First-principles data

DFT-r2SCAN predicts that LiVO2(OH)2 [Fdd2] (no spin) has an average volume per atom of 9 Å³ per atom.
vdW-DF3-opt2 predicts that monoclinic barium tellurite [P21/m] has an average volume per atom of 18 Å³ per atom. Experimentally, BaTeO3 (P21/m) has a volume of 18.76 Å³/atom (diffraction).
DFT-r2SCAN predicts that tetragonal Ru2YSi2 [I4/mmm] has an average volume per atom of 17 Å³ per atom.
DFT-r2SCAN predicts that orthorhombic AuPd3Y2Ba2 [Pmm2] has an average volume per atom of 27 Å³ per atom.
DFT-HSE06 predicts that hexagonal yttrium oxide sulfide has an average volume per atom of 16 Å³ per atom.
DFT-r2SCAN gives hexagonal Ru3LaB2 [P6/mmm] an average volume per atom of 14 Å³ per atom. In the lab, Ru3LaB2 (P6/mmm) shows a volume of 13.63 Å³/atom (diffraction).
r2SCAN+rVV10 gives La2IrAu [Fm-3m] (no spin) an average volume per atom of 24 Å³ per atom.
r2SCAN+rVV10 gives BaGaSiH [P3m1] an average volume per atom of 20 Å³ per atom. When BaGaSiH (P3m1) is measured, the volume is 21.11 Å³/atom (diffraction).
r2SCAN+rVV10 gives cubic TaAg3Te4 [P-43m] an average volume per atom of 32 Å³ per atom.
DFT-r2SCAN gives tetragonal PtPd2Hf [P4/mmm] an average volume per atom of 16 Å³ per atom.
r2SCAN+rVV10 predicts that Hg3Te2IBr [C2/m] has an average volume per atom of 33 Å³ per atom. When Hg3Te2IBr (C2) is measured, the volume is 33.27 Å³/atom (diffraction).
r2SCAN+rVV10 gives tetragonal MnGeTe2 [P4/mmm] an average volume per atom of 25 Å³ per atom.
DFT-r2SCAN gives tetragonal CoFeLaSi2 [I-4m2] an average volume per atom of 16 Å³ per atom.
r2SCAN+rVV10 predicts that trigonal PtSrBaK [P3m1] has an average volume per atom of 49 Å³ per atom.
DFT-PBE predicts that B2 OsTi has an average volume per atom of 15 Å³ per atom. When it is measured, the volume is 14.61 Å³/atom (diffraction).
DFT-r2SCAN gives rock salt cadmium monoxide an average volume per atom of 13 Å³ per atom. In experiments on it, the volume is 12.94 Å³/atom (diffraction).